According to LDA, CdBe3SSe3 [R3m] has an elastic constant C13 of 50.16 GPa, an elastic constant C33 of 143.3 GPa, an elastic constant C44 of 34.19 GPa, a Poisson's ratio (Hill average) of 0.293, a longitudinal speed of sound in a polycrystal of 5.277 km/s and a transverse speed of sound in a polycrystal of 2.854 km/s.

According to PBE, MgCdZn2O4 [Pm] (+3.6% [010] uniaxial strain) has an energy relative to the unstrained cell of 5.083 meV/atom and a uniaxial stress, positive in tension of 3.482 GPa.

At the LDA level, Ge2Ga2Te5 [P-3m1] (fixed Ge2Sb2Te5 cell) (remark: doubtful) shows a density of states within about 0.2 eV of the Fermi level of 0.329 states/eV per atom.

According to PBEsol, Cd3HgTe4 [P3m1] (remark: without LO-TO splitting) has a highest zone-center phonon of 156 cm⁻¹.

According to PBEsol, BAlAsSb [Pmm2] (+1.5% uniaxial strain along [010]) has a volume of 20.7 Å³ per atom.

At the PBE level, ScGaN2 [P3m1] shows a volume of 13.3 Å³ per atom.

According to SevenNet-0 (machine-learned potential), Ga4AlAs5 [Imm2] (+2.25% [010] uniaxial strain) has an energy relative to the unstrained cell of 2.790 meV/atom and a uniaxial stress, positive in tension of 1.658 GPa.

According to PBE+D3(BJ), HfTiPtSe6 [P3m1] (+4.5% (0001) biaxial strain) (remark: doubtful) has a density of states within about 0.2 eV of the Fermi level of 0.281 states/eV per atom.

According to PET-OMat-S (machine-learned potential), PbSnGe2 [P-4m2] (remark: without LO-TO splitting) has a highest zone-center phonon of 203 cm⁻¹.

At the PBEsol level, B1 LiCl (+1.6% [001] uniaxial strain) shows a static dielectric constant of 12.2. Experiment gives unstrained LiCl (Fm-3m) a static permittivity of 11.05 (static).

At the LDA level, Pd2Cu3 [P4/mmm] (+2.25% shear, axes [110] and [001]) (remark: doubtful) shows a density of states within about 0.2 eV of the Fermi level of 0.402 states/eV per atom.

According to PBE, TiSiC2 [P3m1] (-2% (0001) biaxial strain) has an energy relative to the unstrained cell of 9.711 meV/atom and a mean in-plane stress, positive in tension of -6.744 GPa.

According to r²SCAN, Mg3Ag [P6_3/mmc] (remark: doubtful: it includes the strain energy of another functional's geometry) has a formation energy of -0.11 eV per atom.

At the PBE level, Na2CO3 [C2/m] (+3.6% biaxial strain in the (100) plane) (remark: doubtful) shows a hole mass (harmonic mean over directions) of 3.210 m_e.

According to Stillinger-Weber (force field), Zn2SSe [P63mc] has a volume of 21.4 Å³ per atom.

At the GW (G0W0@PBEsol) level, Ge2SeS [Pmc2_1] (+2.4% (001) biaxial strain) shows a computed smallest direct gap of 1.626 eV. Experimentally, unstrained Ge2SeS (alloy, Pnma) has a smallest direct gap of 1.38 eV (polarised absorption and photoreflectance).

According to PBE, CoPd2Ni [P4/mmm] has a density of states within about 0.2 eV of the Fermi level of 1.540 states/eV per atom, a spin polarisation near the Fermi level of -81.45 % and a largest spin moment on one atom of 1.961 μB.

At the PBE level, Hf3TiO8 [P2/m] (external pressure of 3 GPa) shows a volume of 12.0 Å³ per atom.

At the PET-OMat-S (machine-learned potential) level, Ag3Cu3SnSb [Pmm2] (external pressure of 8 GPa) shows a volume of 16.0 Å³ per atom.

At the PBEsol level, Na3TlF6 [Fm-3m] (remark: doubtful) shows a hole mass (harmonic mean over directions) of 7.899 m_e.

At the PBE level, WMoCo6 [P-6m2] (+1% [11-20] uniaxial strain) shows a volume of 11.6 Å³ per atom.

According to r²SCAN+rVV10, TiSnAs2S2 [Imm2] (remark: doubtful: it includes the strain energy of another functional's geometry) has a formation energy of -0.52 eV per atom.

According to MACE-MPA-0 (machine-learned potential), Fe6PtPd5 [P4/mmm] (-2.4% [100] uniaxial strain) has an energy relative to the unstrained cell of 6.419 meV/atom and a uniaxial stress, positive in tension of -6.324 GPa.

According to r²SCAN+D3(BJ), TaMoS2Te2 [P3m1] has a formation energy of -0.70 eV per atom.

At the r²SCAN level, ZnSc2GeO6 [P-6m2] shows a hole mass (harmonic mean over directions) of 1.073 m_e.

At the revPBE level, HgO [R3m] shows a shear modulus (Hill average) of 3.94 GPa, a Young's modulus (Hill average) of 11.65 GPa, an energy relative to the zinc blende structure of 0.00 meV/atom, a transverse speed of sound in a polycrystal of 0.641 km/s and an elastic Debye temperature of 82.13 K.

At the PBE+D3(BJ) level, Sb4As3I3 [C2/m] (+2% biaxial strain in the (001) plane) shows a longest distance from Sb to its first shell of neighbours of 3.670 Å and a strain normal to the (001) plane of -2.325 %.

At the rev-vdW-DF2 level, WMoSTe3 [P3m1] (-2% biaxial strain in the (0001) plane) shows a strain normal to the (0001) plane of 0.955 %.

At the HSE06@PBE level, a two-dimensional structure of SnBiSbTe4 (εyy = +3%, other strain components zero, y in-plane and ⊥ shortest lattice vector) shows an electron affinity of 4.46 eV.

According to r²SCAN, AlIn3N4 [Cm] (-2.25% biaxial strain in the (010) plane, other dimensions held) has a mean distance to the nearest neighbour of 1.992 Å, a shortest distance from N to its first shell of neighbours of 1.876 Å and a longest distance from N to its first shell of neighbours of 2.188 Å.

According to PBE, SnSiO4 [Cc] (-1.5% uniaxial strain along [100], other dimensions held) has an energy relative to the unstrained cell of 1.148 meV/atom and a uniaxial stress, positive in tension of -0.866 GPa.

According to GFN1-xTB (tight binding), TaWMo2Se8 [Pmm2] (+2.25% (010) biaxial strain) has a density of states within about 0.4 eV of the Fermi level of 0.304 states/eV per atom, an energy relative to the unstrained cell of 10.20 meV/atom and a mean in-plane stress, positive in tension of 3.611 GPa.